DFT results

When NaAg3S2 (Fd-3m) is calculated with DFT-r2SCAN, the ε∞ (r2SCAN) is 6.90.
We ran DFT-r2SCAN on Na2PtS2 (Cmc21) and found that its ε∞ (r2SCAN) is 5.69.
We ran DFT-r2SCAN on Na2SiO3 (Cmc21) and found that its ε∞ (r2SCAN) is 2.33.
When alpha-eucryptite (LiAlSiO4) (R3) is calculated with DFT-r2SCAN, the ε∞ (r2SCAN) is 2.48.
When Ba2Bi2O7 (Imma) is calculated with DFT-r2SCAN, the ε∞ (r2SCAN) is 5.23.
When LaOBr (P4/nmm) is calculated with DFT-r2SCAN, the ε∞ (r2SCAN) is 4.30.
We ran DFT-r2SCAN on LiYSe2 (R-3m) and found that its ε∞ (r2SCAN) is 6.00.
When CsCl-type CsI is calculated with DFT-r2SCAN, the ε∞ (r2SCAN) is 3.24. As measured, it has an electronic permittivity of 3 (CsCl type, infrared reflectivity oscillator fit).
When GaAsO3 (P-31c) is calculated with DFT-r2SCAN, the ε∞ (r2SCAN) is 3.69.
We ran DFT-r2SCAN on claudetite (As2O3) (P21/c) and found that its ε∞ (r2SCAN) is 3.78.
When AlN is calculated with DFT-r2SCAN, the ε∞ (r2SCAN) is 4.20. When AlN (P63mc) is measured, the electronic permittivity is 4.6.
We ran DFT-r2SCAN on Ca4Al5B11O28 (P2) and found that its ε∞ (r2SCAN) is 2.98.
When K2NaGaP2 (Ibam) is calculated with DFT-r2SCAN, the ε∞ (r2SCAN) is 5.80.
We ran DFT-r2SCAN on K4BeP2 (R-3m) and found that its ε∞ (r2SCAN) is 3.99.
When Cs2AsBrCl4 (I4mm) is calculated with DFT-r2SCAN, the ε∞ (r2SCAN) is 3.00.
When NaAlTe2 (I-42d) is calculated with DFT-r2SCAN, the ε∞ (r2SCAN) is 5.20.
When MgCN2 (R-3m) is calculated with DFT-r2SCAN, the ε∞ (r2SCAN) is 3.21.
When InGaTe2 (Cm) is calculated with DFT-r2SCAN, the ε∞ (r2SCAN) is 7.95.
When BN (P63/mmc) is calculated with DFT-r2SCAN, the ε∞ (r2SCAN) is 3.70. When BN (P63/mmc) is measured, the electronic permittivity is 4.95 (hexagonal (hBN), in the basal plane, optical measurements).
We ran DFT-r2SCAN on PdPt3S4 (P42/m) and found that its ε∞ (r2SCAN) is 16.11.
When Al3SbSe4 (P21/m) is calculated with DFT-r2SCAN, the ε∞ (r2SCAN) is 6.33.
We ran DFT-r2SCAN on K2NaGaAs2 (Ibam) and found that its ε∞ (r2SCAN) is 6.55.
We ran DFT-r2SCAN on BaTiWO6 (P6322) and found that its ε∞ (r2SCAN) is 4.18.
When Li3AuO3 (C2/m) is calculated with DFT-r2SCAN, the ε∞ (r2SCAN) is 3.95.